First-principles data

## rhombohedral GaF3
rVV10 results
a-axis lattice constant: 4.941 Å
lattice parameter c: 13.358 Å
measured: a = 5.012, c = 12.99 Å (293 K, diffraction)

## Cu
OFR2 results
bulk modulus: 164 GPa
measured: bulk modulus = 140 GPa (293 K, soft)

## Ca5B3O9F (Cm, monoclinic)
r2SCANh results
V/N: 12.5 Å³/atom
measured: volume = 12.59 Å³/atom (diffraction)

## full-Heusler SnHfNi2 (Fm-3m, cubic)
r2SCANh results
a-axis lattice constant: 6.214 Å
measured: a = 6.24 Å (diffraction)

## Fe7C3 (Pnma, orthorhombic)
r2SCAN+D3 results
V/N: 9.0 Å³/atom
measured: volume = 9.31 Å³/atom (diffraction)

## ZnLi2Ge (F-43m, cubic)
r2SCAN+D3 results
E_f: -0.39 eV per atom

## Na2MoO4 (Fd-3m)
PET-OMATPES (a learned potential that was trained on r2SCAN), at its own relaxed structure and not DFT's results
E_f: -2.24 eV per atom
measured: formation enthalpy = -364 kcal/mol (298 K)

## iron pyrite (FeS2)
r2SCAN+rVV10 results
shear modulus (isotropic average): 149 GPa
polycrystalline Young's modulus E: 342 GPa
polycrystalline Poisson's ratio ν: 0.148
stiffness matrix element C11: 422 GPa
stiffness matrix element C12: 31.8 GPa
stiffness matrix element C13: 31.8 GPa
measured: shear modulus = 132.5 GPa (pyrite), Young's modulus = 286.8 GPa (pyrite, 298 K, average value), Poisson's ratio = 0.137 (pyrite), C11 = 379.4 GPa (pyrite, single crystal, 298 K), C12 = 31 GPa (single crystal, 300 K)

## AuIn2 (Fm-3m)
vdW-DF-cx results
longitudinal velocity of sound: 3.02 km s⁻¹
shear wave velocity: 1.41 km s⁻¹
Debye temperature (Θ_D): 165 K
measured: Debye temperature = 187 K (CaF2 type, calorimetric, from 1.4-4.2 K heat capacity, low-temperature calorimetry)

## Rb3Ti3O20P5 (Pca21, orthorhombic)
revPBE results
V/N: 14.8 Å³/atom

## LiOH (P4/nmm, tetragonal)
optB88-vdW results
a-axis lattice constant: 3.527 Å
lattice parameter c: 4.278 Å
measured: a = 3.549, c = 4.334 Å (tetragonal, single crystal, single-crystal neutron diffraction)

## RbCoF3 (Pm-3m)
RPBE results
remark: of the electrons alone, at long wavelengths
refractive index: 1.70
Δn: 0.000
measured: refractive index = 1.504 (powder, at 589 nm, grain immersion)

## NiMn (P4/mmm, tetragonal)
PBEsol results
V/N: 11.1 Å³/atom
measured: volume = 11.89 Å³/atom (diffraction)

## A15 GaMo3
optB86b-vdW results
a-axis lattice constant: 4.940 Å
measured: a = 4.944 Å (A15)

## gray tin (Sn)
BEEF-vdW results
shear modulus (isotropic average): 19.2 GPa
polycrystalline Young's modulus E: 48.1 GPa
polycrystalline Poisson's ratio ν: 0.254
stiffness matrix element C11: 50.6 GPa
stiffness matrix element C12: 23.6 GPa
stiffness matrix element C13: 23.6 GPa
measured: C11 = 69 GPa (cubic, single crystal), C12 = 33 GPa (inelastic neutron scattering data); Sn (I41/amd): Poisson's ratio = 0.33 (293 K, annealed); Sn (body-centred tetragonal, I41/amd): Young's modulus = 55 GPa; Sn (β (tetragonal), I41/amd): shear modulus = 20.6 GPa

## AlB2-type LuB2
B3LYP results
V/N: 11.4 Å³/atom
measured: volume = 11.26 Å³/atom (diffraction)

## MoLi2O4 (R-3, rhombohedral)
r2SCAN0 results
calculated smallest valence-to-conduction band separation at the same k-point: 7.27 eV

## InYBa2Se5 (Cmc21, orthorhombic)
rev-vdW-DF2 results
V/N: 29.7 Å³/atom
measured: volume = 29.37 Å³/atom (153 K, diffraction)

## hambergite (Be2BO4H)
r2SCAN results
remark: of the electrons alone, at long wavelengths
refractive index: 1.59
Δn: 0.0736
measured: refractive index = 1.59 (hambergite, at 589 nm, mean refractive index), size of the birefringence = 0.072 (hambergite, single crystal, at 589 nm)

## monazite-type EuPO4
LDA results
shear modulus (isotropic average): 62.3 GPa
polycrystalline Young's modulus E: 161 GPa
polycrystalline Poisson's ratio ν: 0.288
stiffness matrix element C11: 266 GPa
stiffness matrix element C12: 66.1 GPa
stiffness matrix element C13: 73.8 GPa
measured: shear modulus = 62 GPa (polycrystal), Young's modulus = 162 GPa (polycrystal)

## 1T-PtS2 (P-3m1, trigonal)
r2SCAN-L results
V/N: 20.4 Å³/atom
measured: volume = 18.26 Å³/atom (diffraction)

## GaZrPd2 (Fm-3m, cubic)
revPBE+D3 results
E_f: -0.76 eV per atom

## spinel Fe2MnO4 (Fd-3m, cubic)
optB88-vdW results
shear modulus (isotropic average): 50.5 GPa
polycrystalline Young's modulus E: 137 GPa
polycrystalline Poisson's ratio ν: 0.355
stiffness matrix element C11: 202 GPa
stiffness matrix element C12: 135 GPa
stiffness matrix element C13: 135 GPa

## α-PbAlO4B
r2SCAN+rVV10 results
shear modulus (isotropic average): 55.8 GPa
polycrystalline Young's modulus E: 139 GPa
polycrystalline Poisson's ratio ν: 0.251
stiffness matrix element C11: 95.4 GPa
stiffness matrix element C12: 40.4 GPa
stiffness matrix element C13: 92.6 GPa

## Cu3Bi6S10I (Pnma, orthorhombic)
PBE+D3 results
V/N: 23.2 Å³/atom
measured: volume = 23.98 Å³/atom (296 K, diffraction)

## K3B6O10Br (R3m), on the r2SCAN structure
DD-r2SCANH with spin-orbit coupling results
calculated smallest valence-to-conduction band separation at the same k-point: 8.62 eV

## greenockite (CdS)
BLYP results
bulk modulus: 46 GPa
measured: bulk modulus = 59 GPa (hexagonal, polycrystal, 293 K)

## corundum-type V2O3 (R-3c)
HSE06 results
remark: in its own antiferromagnetic order
total magnetic moment per atom: 0.00 μB/atom

## Nowotny–Juza ZnLiN, geometry optimized with r2SCAN
DD-RSH-CAM with spin-orbit coupling results
calculated band gap E_g: 2.26 eV
measured: band gap = 1.98 eV (photoacoustic spectroscopy)

## rock-salt YN (Fm-3m)
r2SCAN results
a-axis lattice constant: 4.896 Å
measured: a = 4.88 Å (X-ray diffraction)

## half-Heusler HfNiSn (F-43m)
r2SCAN+D3 results
stiffness matrix element C33: 274 GPa
stiffness matrix element C44: 83.5 GPa
stiffness matrix element C66: 83.5 GPa

## HgGdCsSe3 (Cmcm, orthorhombic), geometry: r2SCAN-rVV10
HSE06 results
calculated smallest valence-to-conduction band separation at the same k-point: 2.35 eV
measured: band gap = 2.53 eV (orthorhombic, single crystal, (001) face)